Calculated properties

trigonal magnesium cadmium mercury selenide (MgCd3Hg2Se6) in P3m1 by GGA-PBEsol => Voigt–Reuss–Hill shear modulus 14.24 GPa, VRH-averaged elastic modulus E 39.06 GPa, elastic stiffness constant C11 70.96 GPa, elastic stiffness constant C12 44.25 GPa, elastic stiffness constant C13 36.53 GPa, elastic stiffness constant C33 78.92 GPa
CoInO4 in P21/c by SevenNet-l3i5 (machine-learned potential) => Voigt–Reuss–Hill shear modulus 41.92 GPa, VRH-averaged elastic modulus E 109.5 GPa, isotropic Poisson ratio (VRH) 0.307, longitudinal sound velocity v_l (polycrystalline) 5.133 km/s, transverse elastic wave velocity in the polycrystal 2.711 km/s, Debye temperature from elastic wave velocities 399.3 K
AlB2-type MgB2 in P6/mmm by PET-OMAD-S (machine-learned potential) => Voigt–Reuss–Hill shear modulus 121.8 GPa, VRH-averaged elastic modulus E 288.7 GPa, elastic stiffness constant C11 442.8 GPa, elastic stiffness constant C12 77.40 GPa, elastic stiffness constant C13 16.35 GPa, elastic stiffness constant C33 305.4 GPa; vs experimental value: shear modulus = 115.3 GPa (ceramic, resonant ultrasound spectroscopy), Young's modulus = 273.5 GPa (ceramic, resonant ultrasound spectroscopy)
trigonal tantalum niobium vanadium carbide (Ta2Nb3VC3) in P3m1 by PET-OMAD-S (machine-learned potential) => Voigt–Reuss–Hill shear modulus 78.65 GPa, VRH-averaged elastic modulus E 209.3 GPa, elastic stiffness constant C11 382.2 GPa, elastic stiffness constant C12 108.8 GPa, elastic stiffness constant C13 125.3 GPa, elastic stiffness constant C33 371.7 GPa